Relaxed structures from a DFT study of B on In's site in ZnInGaO4 (R3m); ordered model, B relaxed off the site

They can include metastable forms, forms that only their symmetry keeps from distorting, and reference structures, such as a clean host or a free molecule. Many lattices were held, and may come from another functional.

A supercell with the defect (1 B, 9 Ga, 8 In, 36 O and 9 Zn atoms, charge +3, net moment 1 μB), relaxed in r2SCAN:
63
Lattice="-4.9757 -8.6182 0 -9.9514 0 0 3.3171 -3.8303 -8.603" pbc="T T T"
Zn -4.948 -12.418 -8.573
Zn -4.944 -6.684 -8.482
Zn -1.623 -6.677 -8.477
O -1.709 -10.448 -8.367
O -8.322 -10.542 -8.055
O -6.601 -7.66 -8.053
O -4.999 -4.762 -8.076
O 1.663 -4.813 -8.052
O -4.896 -10.484 -8.028
O -3.312 -7.666 -8.009
O 0.046 -7.693 -8.024
O -1.677 -4.707 -8.017
Ga -11.637 -10.471 -6.517
O -6.667 -3.678 -6.174
Ga -8.335 -10.55 -6.07
Ga -4.93 -10.536 -6.068
O -6.634 -9.617 -6.08
Ga -9.947 -7.686 -6.067
Ga -6.636 -7.675 -6.066
Ga -3.305 -7.638 -6.057
O -1.639 -6.694 -6.13
Ga -8.251 -4.776 -6.105
Ga -1.669 -4.767 -6.069
Ga -5.07 -4.724 -6.08
O -10.059 -9.641 -6
O -8.295 -6.693 -6.011
O -4.987 -6.638 -6.049
O 0.047 -3.844 -6
O -3.205 -9.6 -5.891
O -3.399 -3.858 -5.938
O -9.98 -7.719 -4.111
O -6.623 -7.697 -4.112
O -3.327 -7.602 -4.131
O -7.989 -4.769 -4.078
O -1.649 -4.788 -4.136
O -3.369 -1.892 -4.095
O 0.062 -1.941 -4.086
O -5.423 -4.671 -4.031
B -6.716 -4.526 -3.316
In -13.346 -9.474 -3.088
In -8.316 -6.764 -3.117
In -11.602 -6.687 -3.079
In -5.004 -6.689 -3.078
In -9.913 -3.873 -3.127
In -3.341 -3.817 -3.115
In -6.634 -9.605 -3.04
In -9.871 -9.551 -2.917
O -6.813 -3.075 -2.832
O -6.705 -5.526 -2.206
O -11.638 -8.708 -2.084
O -3.348 -5.707 -2.103
O -8.051 -2.844 -2.08
O -4.998 -8.59 -2.017
O -9.911 -5.739 -2.024
O -1.6 -2.903 -2.022
O -8.239 -8.574 -1.94
O -4.777 -2.772 -1.827
Zn -6.711 -5.617 -0.222
Zn -5.012 -8.644 -0.076
Zn -3.259 -5.695 -0.148
Zn -11.635 -8.62 -0.046
Zn -9.935 -5.758 0.001
Zn -1.638 -2.888 -0.047

A supercell with the defect (1 B, 25 Ga, 24 In, 100 O and 25 Zn atoms, charge +3, net moment 1 μB), relaxed in r2SCAN:
175
Lattice="-8.2929 -4.7879 8.603 0 9.5758 8.603 -8.2929 4.7879 -8.603" pbc="T T T"
Ga -8.308 6.739 -6.481
Ga -9.9 3.853 -6.097
Ga -6.741 3.885 -6.073
O -8.331 4.938 -6.079
O -9.638 3.804 -4.028
O -7.079 3.92 -3.974
B -8.371 4.045 -3.254
In -13.284 1.904 -3.106
In -6.65 1.883 -3.05
In -3.336 1.926 -3.112
In -11.579 4.739 -3.14
In -5.025 4.797 -3.06
In -8.289 10.56 -3.079
In -9.992 1.829 -3.035
In -10.051 7.778 -2.977
In -6.525 7.731 -2.911
O -8.482 5.509 -2.803
O -8.354 3.054 -2.134
O -9.72 5.755 -2.064
O -8.303 8.528 -2.054
O -11.597 2.891 -2.028
O -5.029 2.895 -2.028
O -6.459 5.878 -1.844
Zn -8.29 2.919 -0.058
Zn -9.982 0.003 0.022
Zn -6.633 0.008 0.011
Zn -11.633 2.861 -0.017
Zn -4.956 2.863 -0.025
Zn -8.291 8.63 0.012
Zn -9.908 5.729 0.131
Zn -6.592 5.755 0.108
O -9.94 1.952 0.511
O -6.639 1.954 0.517
O -11.591 4.783 0.52
O -9.947 7.657 0.51
O -13.322 1.912 0.594
O -3.269 1.908 0.594
O -8.256 4.787 0.562
O -4.938 4.755 0.575
O -6.636 7.692 0.556
O -8.295 10.549 0.561
Ga -4.962 -0.952 2.511
Ga -11.663 -0.937 2.531
Ga -8.306 -0.942 2.504
O -9.988 0.016 2.485
O -6.624 0.013 2.479
Ga -9.959 1.928 2.508
Ga -6.624 1.923 2.511
O -4.926 2.838 2.546
O -11.65 2.855 2.495
O -8.288 2.869 2.507
Ga -14.939 4.764 2.546
Ga -11.616 4.774 2.532
Ga -1.643 4.784 2.539
O -13.279 5.715 2.508
O -9.948 5.742 2.465
O -6.609 5.749 2.482
O -3.295 5.739 2.527
Ga -13.277 7.646 2.509
Ga -9.954 7.666 2.534
Ga -6.632 7.678 2.543
Ga -3.319 7.667 2.523
O -11.609 8.619 2.466
O -8.303 8.633 2.497
O -4.98 8.648 2.495
Ga -11.611 10.545 2.508
Ga -8.305 10.549 2.545
Ga -5.002 10.573 2.527
Ga -13.325 1.908 2.564
Ga -3.265 1.899 2.556
Ga -8.273 4.781 2.555
Ga -4.946 4.771 2.551
O -9.95 11.537 2.556
O -6.676 11.573 2.609
O -13.386 -0.012 2.667
O -3.246 -0.018 2.667
O -15.054 2.812 2.66
O -1.551 2.824 2.683
O -8.302 -0.928 4.445
O -4.962 -0.959 4.454
O -11.669 -0.923 4.474
O -13.309 1.946 4.522
O -9.958 1.935 4.469
O -6.624 1.921 4.477
O -14.918 4.76 4.512
O -11.599 4.785 4.481
O -8.288 4.797 4.485
O -4.972 4.778 4.497
O -1.669 4.801 4.5
O -13.264 7.657 4.459
O -9.961 7.654 4.479
O -6.639 7.661 4.485
O -3.342 7.674 4.473
O -11.619 10.517 4.462
O -8.312 10.508 4.512
O -5.01 10.548 4.474
O -3.237 1.908 4.55
In -8.306 -2.859 5.479
In -9.964 0.024 5.515
In -6.63 0.013 5.52
In -14.933 8.622 5.493
In -1.671 8.629 5.495
In -11.582 2.882 5.583
In -8.292 2.872 5.558
In -5 2.868 5.582
In -9.95 5.744 5.576
In -6.637 5.745 5.577
In -13.246 5.772 5.555
In -3.347 5.789 5.567
In -11.622 8.603 5.557
In -8.301 8.592 5.577
In -4.991 8.63 5.56
O -9.982 -1.9 6.529
O -6.627 -1.908 6.534
O -8.288 0.943 6.613
O -4.907 0.928 6.596
O -11.625 0.956 6.617
O -9.935 3.833 6.628
O -6.642 3.825 6.626
O -14.938 6.711 6.598
O -11.612 6.718 6.633
O -8.296 6.698 6.628
O -4.988 6.729 6.631
O -1.652 6.711 6.6
O -13.29 9.587 6.594
O -9.97 9.554 6.645
O -6.652 9.589 6.636
O -3.32 9.603 6.588
O -13.2 3.895 6.675
O -3.368 3.866 6.661
Zn -10.022 -1.875 8.45
Zn -6.58 -1.884 8.459
Zn -3.295 9.585 8.54
Zn -8.288 0.936 8.585
Zn -4.979 0.941 8.579
Zn -11.594 0.958 8.593
Zn -9.954 3.835 8.6
Zn -6.648 3.827 8.598
Zn -3.344 3.845 8.645
Zn -14.95 6.735 8.565
Zn -11.637 6.736 8.606
Zn -8.307 6.709 8.601
Zn -4.976 6.722 8.604
Zn -1.656 6.716 8.567
Zn -13.327 9.585 8.553
Zn -13.248 3.872 8.655
O -8.306 -2.844 8.889
O -8.302 2.845 9.149
O -4.99 2.845 9.148
O -9.983 5.76 9.146
O -6.635 5.752 9.14
O -8.305 8.636 9.149
O -9.945 -0.051 9.185
O -6.63 -0.053 9.179
O -11.611 2.862 9.164
O -13.317 5.801 9.18
O -3.299 5.773 9.155
O -1.644 8.64 9.155
O -14.986 8.651 9.169
O -11.689 8.667 9.182
O -4.929 8.66 9.167
O -8.285 0.942 11.131
Ga -8.297 2.873 11.105
O -9.955 3.837 11.103
O -6.635 3.827 11.094
Ga -6.643 5.749 11.098
Ga -9.967 5.759 11.103
O -11.632 6.728 11.119
O -8.303 6.714 11.092
O -4.975 6.711 11.094
O -6.641 5.748 13.042
O -9.972 5.757 13.046
O -8.3 2.868 13.052
O -8.303 4.793 15.132
Zn -8.314 4.746 17.055

A supercell with the defect (1 B, 9 Ga, 8 In, 36 O and 9 Zn atoms, charge +3, net moment 1 μB), relaxed in HSE06:
63
Lattice="-4.9688 -8.6062 0 -9.9376 0 0 3.3125 -3.825 -8.6122" pbc="T T T"
Zn -4.955 -12.395 -8.591
Zn -4.951 -6.672 -8.509
Zn -1.649 -6.667 -8.454
O -1.714 -10.431 -8.353
O -8.328 -10.521 -8.059
O -6.608 -7.642 -8.053
O -5.002 -4.75 -8.081
O 1.649 -4.796 -8.057
O -4.913 -10.466 -8.031
O -3.329 -7.655 -8.006
O 0.03 -7.675 -8.026
O -1.687 -4.696 -8.012
Ga -11.632 -10.457 -6.511
O -6.665 -3.673 -6.172
Ga -8.34 -10.528 -6.08
Ga -4.941 -10.517 -6.073
O -6.645 -9.6 -6.075
Ga -9.946 -7.664 -6.077
Ga -6.645 -7.657 -6.073
Ga -3.319 -7.628 -6.058
O -1.656 -6.681 -6.126
Ga -8.251 -4.762 -6.113
Ga -1.677 -4.755 -6.073
Ga -5.073 -4.715 -6.089
O -10.06 -9.619 -6
O -8.296 -6.672 -6.02
O -4.996 -6.623 -6.042
O 0.039 -3.832 -6.001
O -3.218 -9.588 -5.912
O -3.41 -3.845 -5.938
O -9.976 -7.687 -4.122
O -6.634 -7.685 -4.119
O -3.336 -7.599 -4.133
O -7.987 -4.758 -4.07
O -1.653 -4.774 -4.146
O -3.39 -1.889 -4.094
O 0.049 -1.928 -4.087
O -5.425 -4.661 -4.019
B -6.721 -4.509 -3.305
In -6.64 -9.585 -3.054
In -13.352 -9.456 -3.073
In -11.601 -6.669 -3.097
In -8.315 -6.74 -3.124
In -5.015 -6.674 -3.103
In -9.906 -3.857 -3.137
In -3.341 -3.814 -3.146
In -9.868 -9.508 -2.948
O -6.799 -3.085 -2.796
O -6.708 -5.531 -2.21
O -11.628 -8.692 -2.107
O -3.359 -5.69 -2.126
O -8.044 -2.83 -2.097
O -8.246 -8.558 -1.959
O -5.013 -8.565 -2.029
O -9.917 -5.722 -2.044
O -1.62 -2.893 -2.042
O -4.774 -2.741 -1.831
Zn -3.274 -5.68 -0.159
Zn -6.713 -5.615 -0.219
Zn -11.629 -8.601 -0.051
Zn -5.016 -8.622 -0.08
Zn -1.651 -2.875 -0.055
Zn -9.939 -5.741 -0.01

A supercell with the defect (1 B, 9 Ga, 8 In, 36 O and 9 Zn atoms, charge +3, net moment 1 μB), relaxed in PBEsol:
63
Lattice="-4.9748 -8.6167 0 -9.9497 0 0 3.3166 -3.8296 -8.5971" pbc="T T T"
Zn -4.962 -12.408 -8.57
Zn -1.622 -6.663 -8.495
O -1.722 -10.441 -8.362
Zn -4.958 -6.675 -8.448
O -8.33 -10.532 -8.052
O -6.617 -7.655 -8.051
O -5.016 -4.751 -8.078
O -4.907 -10.477 -8.027
O -3.318 -7.656 -8.014
O 0.039 -7.687 -8.02
O 1.647 -4.806 -8.049
O -1.687 -4.696 -8.013
Ga -11.648 -10.464 -6.51
O -6.682 -3.672 -6.166
Ga -8.346 -10.544 -6.065
Ga -4.94 -10.528 -6.066
O -6.642 -9.611 -6.082
Ga -9.96 -7.683 -6.063
Ga -6.65 -7.669 -6.063
Ga -3.313 -7.631 -6.061
O -1.65 -6.687 -6.135
O -4.999 -6.632 -6.062
Ga -8.267 -4.77 -6.106
Ga -1.688 -4.761 -6.065
Ga -5.084 -4.716 -6.07
O -10.07 -9.636 -5.995
O -8.309 -6.687 -6.002
O 0.032 -3.838 -5.983
O -3.216 -9.593 -5.88
O -3.416 -3.852 -5.942
O -9.999 -7.721 -4.105
O -6.633 -7.691 -4.113
O -3.342 -7.585 -4.134
O -8.007 -4.768 -4.075
O -1.678 -4.78 -4.13
O -3.373 -1.885 -4.095
O 0.052 -1.934 -4.079
O -5.443 -4.676 -4.029
B -6.733 -4.533 -3.313
In -13.365 -9.449 -3.083
In -8.333 -6.763 -3.121
In -11.615 -6.679 -3.074
In -5.018 -6.677 -3.078
In -9.933 -3.871 -3.135
In -3.356 -3.799 -3.08
In -6.647 -9.596 -3.039
In -9.879 -9.552 -2.897
O -6.838 -3.076 -2.837
O -6.724 -5.528 -2.201
O -11.653 -8.694 -2.078
O -3.361 -5.705 -2.094
O -8.048 -2.833 -2.099
O -5.018 -8.573 -2.015
O -9.923 -5.732 -2.025
O -1.6 -2.895 -2.017
O -8.245 -8.563 -1.938
O -4.793 -2.767 -1.837
Zn -6.721 -5.611 -0.222
Zn -5.028 -8.632 -0.076
Zn -3.272 -5.691 -0.14
Zn -11.648 -8.611 -0.043
Zn -9.945 -5.752 -0.003
Zn -1.65 -2.88 -0.049
